PBEsol predicts that Fe8Co4PbGe3 [#215] has a lowest optical phonon at the zone centre (negative if imaginary) of 89.73 cm⁻¹. HSE06 gives CaAgSe2 [#123] (remark: doubtful: it includes the strain energy of another functional's geometry) a formation energy of -1.03 eV/atom. PET-OMat-S (machine-learned potential) predicts that Pt4Al [#87] has a lowest optical phonon at the zone centre (negative if imaginary) of 70.44 cm⁻¹. BEEF-vdW gives MoW3Rh8 [#2] (remark: doubtful: it includes the strain energy of another functional's geometry) a formation energy of -0.22 eV/atom. HSE06 gives TiCr2AlC2 [#194] (at 20 GPa) a calculated band gap of 0.00 eV. r²SCAN gives La6GdSe8 [#225] a density of states within about 0.4 eV of the Fermi level of 0.581 states/eV per atom, a spin polarisation near the Fermi level of -8.09 % and a largest spin moment on one atom of 7.088 μB. LDA predicts that Ca4AuCu3 [#25] has a formation energy of -0.23 eV/atom. PBEsol predicts that ScAgV2O7 [#5] has a volume of 13.5 Å³/atom. PBEsol predicts that Al2SSe2 [I41md] (remark: without LO-TO splitting) has a highest zone-center phonon of 497 cm-1. PBEsol predicts that HgCd3Se2Te2 [#160] (-1% biaxial strain in the (10-10) plane) has an energy relative to the unstrained cell of 1.233 meV/atom and a mean in-plane stress, positive in tension of -0.632 GPa. PBEsol gives YGaBr6 [Fm-3m] a formation energy of -1.26 eV/atom. WC predicts that Zn2AlNSe2 [#36] has a hole mass (harmonic mean over directions) of 0.396 m_e. SevenNet-0 (machine-learned potential) predicts that ZnN [F-43m] has a shear modulus (Hill average) of 31.91 GPa, a Young's modulus (Hill average) of 88.49 GPa, an elastic constant C11 of 154.8 GPa, an elastic constant C12 of 117.5 GPa, an elastic constant C44 of 45.75 GPa and a Poisson's ratio (Hill average) of 0.387. PET-OMat-S (machine-learned potential) gives SnPb2STe2 [#12] (C2/m order) a volume of 31.8 Å³/atom. SevenNet-l3i5 (machine-learned potential) gives Co6Al [#148] (at 1.5 GPa) a volume of 11.3 Å³/atom. r²SCAN gives LaCr2Si2 [#139] (+0.8% uniaxial strain along [110]) a density of states within about 0.2 eV of the Fermi level of 0.457 states/eV per atom, a largest spin moment on one atom of 3.473 μB, an energy relative to the unstrained cell of 0.574 meV/atom and a uniaxial stress, positive in tension of 1.212 GPa. PBEsol gives Mn2Ni2Au [#127] (on the lattice of Ti2Ni2Au) a magnetic moment of 1.67 μB/atom. r²SCAN predicts that Ag2CdZn3Ga2S8 [#1] (at 6 GPa) has an electron effective mass of 0.20 m_e. PBEsol gives β′-AgCd a volume of 18.2 Å³/atom. Measurements on it find a volume of 18.46 Å³/atom (diffraction). r2SCAN+D3(BJ)-ATM predicts that C4H20Cl6Ir2O6 [#2] (+0.8% biaxial strain in the (001) plane) has a volume of 11.1 Å³/atom. r²SCAN predicts that Ru7Pt [#42] (+1% uniaxial strain along [010]) has a longest distance from Ru to its first shell of neighbours of 2.729 Å and a mean transverse strain of -0.220 %. PBEsol gives SnSb3 [#25] (remark: doubtful: it relaxed to a cell whose proportions differ from the given one's by over 8%) a volume of 28.5 Å³/atom. r²SCAN gives Y2Pt4In3 [P-3m1] (on the lattice of Y2Co4In3) a density of states within about 0.2 eV of the Fermi level of 0.374 states/eV per atom. r2SCAN+SOC predicts that InGa2 [#139] has a volume of 20.7 Å³/atom.